DFT results

compound  space group  case  method  remark  volume [Å³ per atom]  lab value
L12 Pt3Co  -  -  HSE06  -  14.6  volume 14.06 Å³/atom (diffraction)
Al3InP2SbAs  Cm  -  AM05  -  24.3  -
AlFe  Imma  at 2 gigapascals  PET-OMat-S (machine-learned potential)  doubtful: it relaxed to a cell whose proportions differ from the given one's by over 8%  12.3  AlFe (Pm-3m) at ambient pressure: volume 12.32 Å³/atom (diffraction)
KCl  -  -  LDA  -  28.2  volume 30.94 Å³/atom (diffraction)
PbThRb2SeS3  Pm  -  PBEsol  -  30.1  -
AlPt2  Fm-3m  -  MACE-MPA-0 (machine-learned potential)  -  16.4  -
Cs6OTe2  P-3m1  -  PET-OMat-S (machine-learned potential)  -  44.8  -
GaAlO2  Imm2  -  MACE-MPA-0 (machine-learned potential)  doubtful: it relaxed to a cell whose proportions differ from the given one's by over 8%  13.2  -
Ti2HfSiC4  P3m1  -  BEEF-vdW  -  13.2  -
Zn4S3Se  P3m1  -  PBEsol  -  20.0  -
Zr2Ta2AgAu  P4mm  -  SOGGA11  -  19.6  -
α-SnS  Pnma  -1.5% equibiaxial strain in (001)  HSE06  -  25.1  unstrained SnS (Pnma): volume 24.54 Å³/atom (diffraction)
Al3InP3As  Pmm2  -  r²SCAN  -  22.3  -
Al3YC3  P63/mmc  -  PBEsol  -  12.4  -
In4AsP3  Pm-3m  -  PBEsol  -  20.9  -
TlCs2Cl3  Immm  +1.5% equibiaxial strain in (001)  PBEsol  -  38.2  -
Al6CuPt2  P-3m1  -  rVV10  -  17.4  -
Ag  Fm-3m  -  r2SCAN+rVV10  -  16.9  volume 17.06 Å³/atom (diffraction)
Al2MgS4  P-42m  -  LDA  -  20.8  Al2MgS4 (Pnma): volume 19.10 Å³/atom (diffraction)
Ag2PtPd3S6  P-3m1  -  B1WC  -  17.9  -
Ca3BaS4  P4/mmm  at 2 gigapascals  r2SCAN+SOC  -  25.2  -
YBS3  C2/m  -  PET-OMAD-S (machine-learned potential)  -  17.5  -
Zn3V2O8  P-1  -  PBEsol  -  12.3  -
Y2Si3  Fdd2  -  r²SCAN  -  19.4  -